DFT results

Q: What does MACE-MPA-0 (machine-learned potential) give for Ti2CSi [Pmm2] (remark: without LO-TO splitting)?
A: The highest zone-center phonon frequency is 434 cm⁻¹.

Q: What does GGA-PBE give for zinc-blende CdSe [F-43m] (-1% biaxial strain in the (001) plane) (remark: without LO-TO splitting)?
A: The highest zone-center phonon frequency is 161 cm⁻¹.
Measurements on unstrained CdSe (zincblende, F-43m) find a zone-centre TO phonon of 169 cm⁻¹ (300 K).

Task: estimate the WC result for hexagonal cadmium telluride (under an applied pressure of 0.5 GPa) (remark: without LO-TO splitting).
Answer: highest zone-center phonon frequency 159 cm⁻¹
As measured, CdTe (F-43m) at ambient pressure has a highest zone-centre phonon of 141 cm⁻¹ (Raman scattering).

Task: estimate the GGA-PBE result for rock-salt magnesium sulfide (remark: without LO-TO splitting).
Answer: highest zone-center phonon frequency 226 cm⁻¹
Experiment gives it a highest zone-centre phonon of 240 cm⁻¹ (infrared spectroscopy).

Task: estimate the Stillinger-Weber (force field) result for a sheet of WMoS4 (remark: without LO-TO splitting).
Answer: highest zone-center phonon frequency 498 cm⁻¹

Q: What does r²SCAN+rVV10 give for B2 MgAg [Pm3̄m] (remark: without LO-TO splitting)?
A: The highest zone-center phonon frequency is 212 cm⁻¹.

Task: estimate the PET-OMAD-S (machine-learned potential) result for In₄AlBAs₆ [P3m1] (remark: without LO-TO splitting).
Answer: highest zone-center phonon frequency 576 cm⁻¹

Q: What does PBE+D3(BJ) give for 1T-SnSe2 [P-3m1] (remark: without LO-TO splitting)?
A: The highest zone-center phonon frequency is 240 cm⁻¹.

Task: estimate the vdW-DF-cx result for LiYAgP₂ (lithium yttrium silver phosphide) [Pmmm] (remark: without LO-TO splitting).
Answer: highest zone-center phonon frequency 457 cm⁻¹

Q: What does GGA-PBEsol give for MgZn₂Te₃ (magnesium zinc telluride) [Imm2] ((001) in-plane biaxial strain of +3%) (remark: without LO-TO splitting)?
A: The highest zone-center phonon frequency is 245 cm⁻¹.

Q: What does r²SCAN give for scandium phosphide (ScP) [Fm3̄m] (in the unit cell of ScAs) (remark: without LO-TO splitting)?
A: The highest zone-center phonon frequency is 240 cm⁻¹.

Q: What does SevenNet-0 (machine-learned potential) give for niobium phosphide (NbP) [I4₁md] ((110) in-plane biaxial strain of +1.5%) (remark: without LO-TO splitting)?
A: The highest zone-center phonon frequency is 303 cm⁻¹.
As measured, unstrained NbP (non-centrosymmetric body-centred tetragonal (NbAs type), I41md) has a highest zone-centre phonon of 389.2 cm⁻¹ (single crystal, 300 K, polarized micro-Raman).